Calculated properties

Calculations on Ni3V in P6_3/mmc with DFT (LDA) yield a mean atomic volume of 10.4 Å³ per atom. Experiment gives Ni3V (I4/mmm) a volume of 11.14 Å³/atom (diffraction).

With HSEsol, we obtain for Cr10ReW in P-1 (+2% (001) biaxial strain) a mean atomic volume of 11.9 Å³ per atom.

Calculations on Cd5Mg2Te7 in R3m with DFT (r2SCAN) yield a mean atomic volume of 34.8 Å³ per atom.

With DFT (r2SCAN), we obtain for BiPSr2Zn in Cmc2_1 (at 4 GPa) a mean atomic volume of 26.9 Å³ per atom.

With DFT-PBEsol, we obtain for SSe3Zr5 in Cm a mean atomic volume of 21.0 Å³ per atom.

Calculations on IrCo4Pt2 in R3m with DFT-PBEsol yield a mean atomic volume of 12.6 Å³ per atom.

Calculations on PbY2Zn2 in P4/mbm with HSEsol yield a mean atomic volume of 22.7 Å³ per atom.

With SevenNet-0 (machine-learned potential), we obtain for ScTiTaO6 in P-31c a mean atomic volume of 11.7 Å³ per atom.

Calculations on Au3C6IrKN6 in P312 with vdW-DF2 yield a mean atomic volume of 19.7 Å³ per atom.

Calculations on NbS7SeW3 in P3m1 with rev-vdW-DF2 yield a mean atomic volume of 18.6 Å³ per atom.

Calculations on IrMo12Pt3 in Fm-3 with DFT (r2SCAN) yield a mean atomic volume of 15.5 Å³ per atom.

With DFT (r2SCAN), we obtain for PtRu in Pmma a mean atomic volume of 14.5 Å³ per atom.